A15 V3Ir (Pm-3n): calculated and measured properties

Lattice constant a. In the lab it is 4.785 Å (Cr3Si type). Calculations give 4.739 Å with OFR2, 4.761 Å with r2SCAN, 4.752 Å with optB86b-vdW, 4.745 Å with r2SCAN+D4, 4.692 Å with LDA, 4.782 Å with PBE, 4.745 Å with r2SCAN+rVV10, 4.729 Å with PBEsol, 4.736 Å with vdW-DF-cx, 4.73 Å with HSE06, 4.73 Å with PBE0, 4.751 Å with vdW-DF3-opt2, 4.788 Å with BEEF-vdW and 4.741 Å with MS2.

Band gap. Experiment gives 0 eV (A15, a metal, no gap). Calculations give 0.00 eV with AM05, 0.00 eV with r2SCAN, 0.00 eV with BLYP, 0.00 eV with r2SCAN+D3(BJ), 0.00 eV with PBEsol, 0.00 eV with vdW-DF3-opt2, 0.00 eV with LDA, 0.00 eV with vdW-DF-C09, 0.00 eV with r2SCAN+rVV10, 0.00 eV with HSE06, 0.00 eV with r2SCAN+SOC, 0.00 eV with PBE, 0.00 eV with optB88-vdW and 0.00 eV with HISS.

Volume. Measurements give 13.70 Å³/atom (diffraction). Calculations give 13.22 Å³/atom with PBEsol, 13.67 Å³/atom with PBE, 13.31 Å³/atom with r2SCANh, 13.43 Å³/atom with MACE-MPA-0 (a learned potential that was trained on PBE), at its own relaxed structure and not DFT's, 13.44 Å³/atom with rev-vdW-DF2, 13.35 Å³/atom with WC, 13.45 Å³/atom with r2SCAN, 13.2 Å³/atom with PBE+D3, 13.23 Å³/atom with PBE0, 13.35 Å³/atom with r2SCAN+D4, 13.6 Å³/atom with optB88-vdW, 13.25 Å³/atom with HSE06, 13.59 Å³/atom with r2SCAN-L and 12.91 Å³/atom with LDA.